Within DFT-r2SCAN, Cs2Te5 (C2/m) is found to have a mass density of 4.907 g/cm3, a mean nearest-neighbor separation of 3.139 Å, a lattice constant a of 12.30 Å, a cell parameter along the b axis of 9.583 Å, a cell parameter along the c axis of 5.851 Å and a lattice angle β of the conventional cell of 117.5 °. Within PBEsol+DMFT, NbZn2Al (P4/mmm) is found to have a long-time d-shell moment in the paramagnet (maximum over sites) of 0.081 Bohr magnetons, an instantaneous d-shell moment (maximum over sites) of 1.720 Bohr magnetons and a mass enhancement m*/m of 1.081. NbNi2In (Fm-3m) was studied in r²SCAN+rVV10, where its heat of formation equals -0.22 eV/atom. GeInSbSe (P3m1) was studied in TPSSh, where its calculated E_g equals 0.65 eV. KNaTl2I4 (P2/m) was studied in MACE-MPA-0 (machine-learned potential), where its heat of formation equals -1.15 eV/atom. Within DFT-PBEsol, Rh2PtCuAl4 (R-3m) is found to have an elastic tensor component C33 of 329.2 GPa, an elastic tensor component C44 of 55.58 GPa, a Poisson's ratio from the Hill-averaged bulk and shear moduli of 0.338, a longitudinal sound speed in the polycrystalline material of 5.618 km/s, a v_t (polycrystal) of 2.778 km/s and a Debye temperature Θ_D from the average sound velocity of 391.2 K. Within DFT-r2SCAN, FeAu3 (Pmmn) is found to have a bulk modulus B_0 of 152 GPa. Within DFT-PBEsol, ZrVAl2 (I4/mmm) is found to have a heat of formation of -0.27 eV/atom. In experiments on unstrained SnSe2 (CdI2-type layered, P-3m1), c = 6.12 Å (single crystal, XRD). 1T-tin diselenide (P-3m1) (ε_[0001] = -1%, uniaxial) was studied in r²SCAN+D3(BJ) (remark: doubtful: two programs disagree under rev-vdW-DF2), where its cell parameter along the c axis equals 6.160 Å. Within DFT-r2SCAN, Ta4CN (P-3m1) is found to have an out-of-plane (c-axis) ρλ product of 9.485 10⁻¹⁶ Ω m². Within PET-MAD-S 1.6 (machine-learned potential), MgCdZnO3 (P3m1) (biaxial ε_∥ = -1.5%, (0001) plane) is found to have a cell volume per atom of 12.9 A^3/atom. Within PET-OMAD-S (machine-learned potential), BaCaZn (I4mm) (remark: without LO-TO splitting) is found to have a maximum zone-center phonon frequency (no LO-TO splitting) of 142 cm⁻¹. Within optPBE-vdW, KLiTe (P-6m2) (remark: without LO-TO splitting) is found to have a maximum zone-center phonon frequency (no LO-TO splitting) of 343 cm⁻¹. RuPdNi2 (P4/mmm) was studied in r²SCAN+rVV10 (remark: doubtful: a missing or small moment may come from starting with too little spin, or none), where its cell volume per atom equals 12.2 A^3/atom. K3HCl2 (P-3m1) (+0.75% uniaxial strain along [11-20]) was studied in HSE06+BSE, where its binding energy of the lowest zero-momentum exciton equals 1.640 eV, its lowest bright exciton energy equals 3.622 eV and its index of refraction at 589 nm (excitons included) equals 1.792. Within optPBE-vdW, In2BNP2 (Cm) (same cell size and shape as Ga2BNP2) is found to have a density of states within about 0.2 eV of the Fermi energy of 0.043 states/eV per atom.